Simulation summary

formula; symmetry; theory; volume [Å³/atom]; experiment
(NH4)4P4O12; Cmce; r2SCAN+rVV10; 9.6; volume = 9.91 Å³/atom (diffraction)
Ni5CuSbSe2; I-4m2; DFT-r2SCAN; 14.8; -
Fe4VSe5; P21/m; r2SCAN+rVV10; 19.9; -
Sn3P2; R-3m; rev-vdW-DF2; 24.0; -
Ba2Fe3IrAs4; P4/nmm; DFT-r2SCAN; 21.5; -
InRhTiO5; P-1; DFT-r2SCAN; 11.5; -
MgBe3O4; Pna21; DFT-HSE06; 7.8; -
Sr5La3Ga2V6O24; Cm; DFT-PBEsol; 11.3; -
O3-LiCrO2; -; r2SCAN+U+rVV10; 8.6; volume = 8.76 Å³/atom (diffraction)
GeW2O6; P21/c; r2SCAN+rVV10; 10.4; -
Pd3InAs3; Pca21; r2SCAN+rVV10; 17.8; -
Ir2O3F; C2/m; DFT-r2SCAN; 11.3; -